DFT results

Compound  Space group  Theory  Result  observed
Zn3Ta2O8  C2/c  r2SCANh  calculated lowest direct bandgap 5.38 eV; calculated E_g^SOC 5.26 eV; density 7.87 g/cm^3; energy relative to competing phases 10 meV per atom  band gap = 4.5 eV (powder, UV-Vis diffuse reflectance)
RbLaCdTe3  Cmcm  hybrid DFT (HSE06)  calculated lowest direct bandgap 2.40 eV  -
Zr3Pt3Sb4  I-43d  hybrid DFT (HSE06)  calculated lowest direct bandgap 1.38 eV  -
Ba2Mg(BO3)2  R-3m  hybrid DFT (HSE06)  calculated lowest direct bandgap 6.55 eV; density 5.03 g/cm^3; energy relative to competing phases -13 meV per atom  -
Sc3SeBr7  P3m1  hybrid DFT (HSE06)  calculated lowest direct bandgap 3.45 eV  -
MgZn3S4  I-42m  r2SCANh  calculated lowest direct bandgap 3.65 eV; density 3.56 g/cm^3; energy relative to competing phases 17 meV per atom  Zn0.75Mg0.25S (alloy, P63mc): band gap = 3.95 eV (film, 300 K, optical transmission)
BaGeTeO6  P312  r2SCANh  calculated lowest direct bandgap 5.11 eV; calculated E_g^SOC 4.95 eV; density 5.50 g/cm^3; energy relative to competing phases -54 meV per atom  -
Ba2BiH  Pnma  hybrid DFT (HSE06)  calculated lowest direct bandgap 1.50 eV  -
barium tellurite  P21/m  DFT (r2SCAN)  calculated lowest direct bandgap 3.20 eV  smallest direct gap = 3.8 eV (powder, diffuse reflectance)
KScF4  P2/c  DFT (r2SCAN)  calculated lowest direct bandgap 7.65 eV  -
Li4AgI5  I4/m  HSEsol  calculated lowest direct bandgap 3.92 eV; density 4.86 g/cm^3; energy relative to competing phases 19 meV per atom  -
BaGeWN4  I-4  hybrid DFT (HSE06)  calculated lowest direct bandgap 3.80 eV; density 5.70 g/cm^3; energy relative to competing phases 43 meV per atom  -